Computed values

[r2SCAN meta-GGA] Al2S2Se in I41md, tetragonal: volume = 25 Å³ per atom
[GGA-PBEsol] Cs2FNbO3 in I4mm, tetragonal: volume = 18 Å³ per atom
[PET-MAD-S 1.6 (machine-learned potential)] titanium tantalum silicide (TiTa2Si2) in P4/mbm, tetragonal: volume = 15 Å³ per atom
[AM05] Mg2PRb2Sb in P4mm, tetragonal: volume = 30 Å³ per atom
[r2SCAN meta-GGA] In7Pb2 intermetallic in P-31m, trigonal: volume = 28 Å³ per atom
[r2SCAN meta-GGA] Ta2CrMn2Co in C2/m (remark: doubtful: the cells may be in different spin or electronic states, so their differences needn't come from the stated change): volume = 13 Å³ per atom
[HSE12] BaCd4La in F-43m: volume = 28 Å³ per atom
[HSE12s] TiAs in P-6m2, -3% biaxial strain in the (0001) plane: volume = 17 Å³ per atom
[PET-OMAD-S+D3(BJ) (machine-learned potential)] Al2B3N5 in Imm2, orthorhombic, -1% biaxial strain parallel to (001): volume = 7 Å³ per atom
[HSE06 hybrid DFT] yttrium gallium silicide (Y2GaSi2) in P4/mbm, tetragonal: volume = 20 Å³ per atom
[optB86b-vdW] HfAuCu4 intermetallic in F-43m, cubic, under 8 GPa pressure: volume = 13 Å³ per atom
[HSE06 hybrid DFT] ZrZnCoAl intermetallic in F-43m, cubic: volume = 15 Å³ per atom
[SevenNet-0 (machine-learned potential)] Sc3VRu4 in P4/mmm: volume = 16 Å³ per atom
[Stillinger-Weber (force field)] CdSSe2TeZn3 in P1, triclinic, uniaxial strain ε = -0.8% along [001]: volume = 25 Å³ per atom
[GGA-PBEsol] strontium indium selenide (SrIn2Se4) in I422, tetragonal: volume = 28 Å³ per atom
[DFT-LDA] Ag4Br2ClI in I-4, tetragonal: volume = 28 Å³ per atom
[r2SCAN meta-GGA] Y2ZnIn intermetallic in P4/mmm, tetragonal, uniaxial strain ε = +2.4% along [001]: volume = 25 Å³ per atom
[PET-OMat-S (machine-learned potential)] anatase-type ZrO2 in I41/amd: volume = 15 Å³ per atom [expt.: ZrO2 (P21/c): volume 11.73 Å³/atom (298 K, diffraction)]
[SOGGA] zinc-blende aluminium nitride, uniaxial strain ε = +0.75% along [111]: volume = 11 Å³ per atom [expt.: unstrained AlN (P63mc): volume 10.43 Å³/atom (diffraction)]
[GGA-PBEsol] Ni2InSn intermetallic in P-6m2, hexagonal: volume = 17 Å³ per atom
[GGA-PBEsol] Y2PtNi intermetallic in P4/mmm, tetragonal: volume = 20 Å³ per atom
[HSE06 hybrid DFT] scandium aluminum nitride (Sc2AlN3) in I4/mmm, tetragonal, uniaxial strain ε = +1.5% along [001]: volume = 11 Å³ per atom
[MS-B86bl] B2 CoAl in Pm-3m: volume = 11 Å³ per atom
[PET-OMat-S (machine-learned potential)] RhIr2 in I4/mmm: volume = 14 Å³ per atom